* GaAl₂NAs₂ (100) (Imm2, no. 44), slab thickness = 7.6 Å: r2SCAN+D3(BJ) electron affinity 3.74 eV
* ordered Sn₀.₇₅Ge₀.₂₅S₂ (P2/m, no. 10): PBE0@PBE theoretical min. direct gap 2.571 eV
* MoWSe₃Te (P3m1, no. 156), point defect Bi(Se) (site 4 of 6), 1/18 substitution: rev-vdW-DF2 (remark: doubtful: it includes the strain energy of another functional's geometry) energy of substitution 2.52 eV
* BeZn₅ (R32, no. 155): DFT-PBEsol atomic volume 13.1 Å^3/atom
* Ba2N (R-3m), (11-20) surface, 10.1 Å film: DFT-PBE average nearest-neighbor distance 2.537 Å, z_max − z_min of the slab's atomic positions 8.359 Å, minimum distance between any two atoms 2.467 Å
* Hf2S (P63/mmc), (10-10) surface, 11.6 Å film: DFT-PBEsol density of electronic states g(E) within roughly 0.2 eV on either side of the Fermi level 0.714 states/eV per atom
* CaZnF4 (P4/mmm): DFT-r2SCAN theoretical band gap Eg 5.08 eV
* PdTaNbSe₆ (Cm, no. 8): rVV10 avg. interlayer spacing 6.253 Å
* ordered Sc₀.₅Al₀.₅N (R-3m, no. 166), point defect v(N)× (next to 6 Sc), relative to the pure elements, supercell of 32 atoms: PET-MAD-S 1.6 (machine-learned potential) formation enthalpy 5.05 eV
* In2TeSe (Cm), sheet, 1 layer: r2SCAN+D3(BJ) electron affinity 4.07 eV
* zinc-blende gallium antimonide (110) (F-43m, no. 216), slab thickness = 12.8 Å: DFT (LDA) electron affinity 4.31 eV [lab value: electron affinity 4.06 eV (single crystal, (110) face, photoelectric threshold minus gap)]
* ordered In₀.₂₅Ga₀.₇₅Se (Pm, no. 6): PBE+D3(BJ) harmonic average of the effective mass of holes over crystal directions 0.168 m_e, VRH shear modulus G 18.34 GPa, Young's modulus (Voigt–Reuss–Hill average) 45.78 GPa, ω_max(Γ) of the simulation cell 289.2 cm⁻¹, mixing enthalpy with respect to R3m InSe and R3m GaSe 14.59 meV per atom
* Hf2Se3S (P-3m1): SevenNet-l3i5+D3(BJ) (machine-learned potential) atomic volume 23.9 Å^3/atom
* rhombohedral CrCl3 (R-3): RPBE theoretical band gap Eg 1.75 eV [lab value: optical gap 1.76 eV (single crystal, low-temperature absorbance)]
* actinium (Ac), (110) surface slab, thickness ~10 Å, Y replacing the outermost Ac atoms: DFT-r2SCAN density of electronic states g(E) within roughly 0.2 eV on either side of the Fermi level 1.610 states/eV per atom
* Pb₆SSe₃Te₂ (Pm, no. 6), point defect Se(Pb)× (site 2 of 6), relative to the pure elements, supercell of 24 atoms: SevenNet-0 (machine-learned potential) formation enthalpy 1.43 eV